formula; space group; system; theory; mean atomic volume [Å3/atom]; experimental value
Ca4Ni4Si3Ge; R3; -; HISS; 19.1; -
barium copper arsenide (BaCu4As2); #166; -1.6% biaxial strain parallel to (0001); DFT (PBEsol); 17.0; unstrained BaCu4As2 (R-3m): volume 18.09 Å³/atom (diffraction)
intermetallic Au6InSn; #65; -; DFT (PBEsol); 18.7; -
ordered SnHgSe0.5Te1.5; #65; -; PET-OMAD-S (machine-learned potential); 27.7; -
yttrium scandium nitride (YSc4N5); #87; -; DFT (PBEsol); 11.8; -
Ga5N4P; I-4m2; +1% biaxial strain in the (001) plane; DFT (PBEsol); 12.9; -
Al3 Hf1 Ni1 Pt2 Zr2; #8; -; DFT (r2SCAN); 17.0; -
As1 Li3 O4; #218; -; SevenNet-0 (machine-learned potential); 10.8; -
intermetallic Mn5Ru; #38; -; DFT (PBEsol); 10.9; -
yttrium iridium aluminum boride (Y2Ir6Al3B); #187; -; hybrid DFT (HSE06); 16.0; -
Se2 Te4 Zr3; #164; -; HSE06+D3(BJ); 26.4; -
ordered Hf0.5Zr0.25Ti0.25N; #12; -1.5% biaxial strain parallel to (100); DFT (r2SCAN); 11.0; -
Ca3 Cu3 Ga6 Si1 Sn2; #5; at p = 6 GPa; DFT (r2SCAN); 18.2; -
SbTeSe3; P21/m; at 4.5 GPa; DFT (r2SCAN); 25.7; -
intermetallic InBi; #12; -; SevenNet-l3i5 (machine-learned potential); 31.4; InBi (P4/nmm): volume 29.88 Å³/atom (diffraction)
K6AsBi; P-6m2; -0.5% biaxial strain in the (10-10) plane; SCAN+rVV10; 40.0; -
B1 C1 Ta4; #127; -; SG4; 13.1; -
C7H5AtO2; #4; -; r2SCAN+rVV10; 11.9; -
1T-PtS2; #164; +3% biaxial strain parallel to (10-10); r2SCAN+D3(BJ); 19.4; unstrained PtS2 (P-3m1): volume 18.26 Å³/atom (diffraction)
CsCl-type InSe; -; -; PET-MAD-S 1.6 (machine-learned potential); 23.3; -
As4 In8 N3 Sb1; #156; -; DFT (PBEsol); 23.7; -
palladium cadmium gallium arsenide (Pd10CdGaAs2); #47; -; PET-OMAD-S (machine-learned potential); 15.5; -
Bi2 Ge2 Se5; #8; -; DFT (r2SCAN); 28.2; -
As1 Cd1 P1; #5; at p = 1.5 GPa; DFT (PBEsol); 20.0; -
hafnium tin platinum selenide (HfSnPt2Se8); #10; -; rev-vdW-DF2; 23.5; -
Ca5Ga4Ge; P4/mmm; -; HISS+SOC; 24.7; -
Cd1 N2 Si1; #122; -2.4% biaxial strain parallel to (001); PET-MAD-S 1.6 (machine-learned potential); 11.6; -
rubidium lead bromide (RbPbBr3); #62; -; SCAN; 35.3; -
Li1 Mg1 Na1 Se4 Zr1; #10; uniaxially strained by -0.5% along [100]; DFT (r2SCAN); 21.8; -
Pt6 Sb1 Si1; #123; -; MACE-MPA-0 (machine-learned potential); 16.0; -
ordered Sc2Sn0.5Si0.5S; #119; -; hybrid DFT (HSE06); 20.4; -
intermetallic Pd4In3; #148; uniaxially strained by +0.75% along [1-100]; hybrid DFT (HSE06); 17.2; -